Simulation summary

Q: What does vdW-DF-cx give for NbPt3 (P21/m)?
A: The formation energy is -0.69 eV/atom.

Experiment gives CuAl2O4 (Fd-3m) a formation enthalpy of -2.701 eV/atom (powder, DSC of the reaction with CO).
Task: estimate the r²SCAN+rVV10 result for CuAl2O4 spinel.
Answer: formation energy -2.57 eV/atom